ordered Zn$_{0.5}$Hg$_{0.5}$I$_2$ [P$\bar{4}$m2, #115] was studied in DFT (LDA) (remark: doubtful: it includes the strain energy of another functional's geometry), where its formation energy equals -0.7 eV per atom.
Zr$_3$SrBa$_2$O$_9$ [Pmm2, #25] was studied in DFT-PBE, where its calculated minimum vertical band gap equals 3.459 eV.
Within DFT-PBEsol, NbP (niobium phosphide) [I4$_1$md, #109] (-3% biaxial strain parallel to (001), zero out-of-plane strain) is found to have a wavenumber of the lowest-lying optical phonon at the Brillouin zone centre (negative if imaginary) of 194.9 cm⁻¹.
rock-salt lead selenide was studied in DFT-PBE, where its volume per atom equals 30 Å^3/atom. Experiment gives it a volume of 28.67 Å³/atom (298 K, diffraction).
Within DFT (LDA), Zr4TiN5 [R-3m] is found to have a volume per atom of 11 Å^3/atom.
ordered In$_{0.5}$Ga$_{0.25}$Al$_{0.25}$N [Pm, #6] (-2% [001] uniaxial strain) was studied in HSE06@PBE, where its calculated bandgap energy equals 1.7 eV.
Within SevenNet-l3i5 (machine-learned potential), Ag4AlVO6 [F222] is found to have a wavenumber of the lowest-lying optical phonon at the Brillouin zone centre (negative if imaginary) of 29.90 cm⁻¹.
Within GW (G₀W₀@PBE), AlCu$_2$ScO$_4$ [P$\bar{3}$m1, #164] is found to have a calculated minimum vertical band gap of 3.522 eV.